Calculated properties

Compound  Symmetry  Case  experiment  Functional  Result
trigonal GST-147  -  -  density = 6.503 g/cm³ (trigonal, calculated from lattice parameters), a = 4.27, c = 23.84 Å (powder, X-ray diffraction)  rev-vdW-DF2  density 6.363 g/cc; average nearest-neighbor distance ⟨d_NN⟩ 3.032 Å; lattice parameter a 4.307 Å; unit-cell parameter c 23.60 Å; mean bond length between the Sb site and its 6 nearest neighbours 3.107 Å
AlGaInN3  P3m1  +0.75% biaxial strain in the (0001) plane  -  DFT-PBEsol  lattice parameter a 3.292 Å; unit-cell parameter c 15.99 Å; density 5.608 g/cc; average nearest-neighbor distance ⟨d_NN⟩ 1.963 Å; shortest bond length from N to its first coordination sphere 1.887 Å; longest N–X distance (X = first-shell neighbor) 2.191 Å